First-principles data

compound & symmetry & system & theory & remark & result & expt. \\
\hline
Al₃GaP₄S₁₂Se₄ & P1 & - & DFT (PBEsol) & - & electron effective mass m* 0.70 m0 & - \\
ordered AlP₀.₅Sb₀.₅ & P3m1 & - & DFT (r2SCAN) & - & bulk modulus B0 68 GPa & - \\
lead(II) oxide & Fm3̄m & using the BaO cell parameters & DFT (PBEsol) & - & bulk modulus B0 37 GPa & unstrained PbO (massicot, Pbcm): bulk modulus = 22.7 GPa (single crystal, isothermal, single-crystal XRD compression) \\
C₂₄H₁₂B₂N₄S₄ & P1̄ & at 2 GPa & DD-r2SCANH & doubtful: the k-mesh, or the interpolation on it, may be too coarse & calculated minimum direct band gap 1.280 eV & - \\
spinel ZnGa2O4 & Fd-3m & +1.5% biaxial strain in the (001) plane & hybrid DFT (HSE06) & - & density 6.054 g/cm³; avg. NN distance rNN 1.980 Å; distance from zinc to the closest atom in its first coordination shell 1.992 Å; longest Zn–X distance (X = first-shell neighbor) 1.992 Å; strain along the (001) plane normal -1.708 % & unstrained ZnGa2O4 (spinel, Fd-3m): density = 6.17 g/cm³ (single crystal) \\
Pb₃GeO & Pm3̄m & - & SCAN+rVV10 & doubtful & N(E) within ~0.2 eV of EF 0.199 states/eV per atom & - \\
wolframite-type nickel molybdate & - & at 10 GPa & hybrid DFT (HSE06) & - & largest single-site spin moment (m_max) 1.705 Bohr magnetons & NiMoO4 (C2/m) at ambient pressure: ordered moment = 1.62 μB (for Ni, 1.5 K, neutron powder diffraction) \\
RbSmO2 & R-3m & -0.75% uniaxial strain along [0001] & hybrid DFT (HSE06) & - & largest single-site spin moment (m_max) 5.003 Bohr magnetons & - \\
Mg2Zn3Se5 & Imm2 & on the lattice of Mg2Zn3S5 & GW (G₀W₀@r2SCAN) & - & calculated band-gap energy 3.8 eV & - \\
BiTe₂ & C2/m & - & DFT (r2SCAN) & - & volume per atom 37 Å³ per atom & - \\
FePt₄Zn & P4/mmm & biaxial ε∥ = -4.5%, (001) plane & PBEsol+SOC & - & magnetic moment 0.5 Bohr magnetons per atom & - \\
Ca₂PdAu₃In₂ & P3m1 & biaxial ε∥ = +2%, (0001) plane & vdW-DF & - & calculated band-gap energy 0.0 eV & - \\
Ga₅Al₃PSb₇ & Pmm2 & - & DFT (r2SCAN) & - & formation energy from the elements -0.3 eV/atom & - \\
La₄CoPdN₄ & Cmmm & - & SevenNet-0 (machine-learned potential) & without LO-TO splitting & ω_max(Γ) 578 1/cm & - \\
Mn₃Pt₂Pd₅ & P4/mmm & - & optPBE-vdW & - & magnetic moment 1.4 Bohr magnetons per atom & - \\
Cd₃Sn₂SeTe₄ & Imm2 & - & PET-MAD-S 1.6 (machine-learned potential) & - & formation energy from the elements -0.4 eV/atom & - \\